Benchmark for BaAg2As2 (I4/mmm)

Volume
- calculated, r²SCAN+SOC: 23.53 Å³/atom
- calculated, r²SCAN-L: 23.82 Å³/atom
- calculated, WC: 22.99 Å³/atom
- calculated, DFT-LDA: 21.99 Å³/atom
- calculated, r²SCAN+rVV10: 23.11 Å³/atom
- calculated, SevenNet-0 (machine-learned potential): 24 Å³/atom
- calculated, PBEsol+D3(BJ): 21.64 Å³/atom
- calculated, optB86b-vdW: 23.27 Å³/atom
- calculated, HSEsol: 22.62 Å³/atom
- calculated, GGA-PBEsol: 22.56 Å³/atom
- calculated, HSE: 23.59 Å³/atom
- calculated, PET-OMAD-S (machine-learned potential): 22.66 Å³/atom
- calculated, GGA-PBE: 23.98 Å³/atom
- calculated, r²SCAN: 23.54 Å³/atom
- expt.: 23.02 Å³/atom (295 K, diffraction)

Lattice constant c
- calculated, GGA-PBEsol: 11.24 Å
- calculated, r²SCAN: 11.26 Å
- calculated, GGA-PBE: 11.42 Å
- expt.: 10.867 Å (single crystal, 295 K, single-crystal and powder X-ray diffraction)

Lattice constant a
- calculated, r²SCAN: 4.571 Å
- calculated, GGA-PBE: 4.586 Å
- calculated, GGA-PBEsol: 4.487 Å
- expt.: 4.603 Å (single crystal, 295 K, single-crystal and powder X-ray diffraction)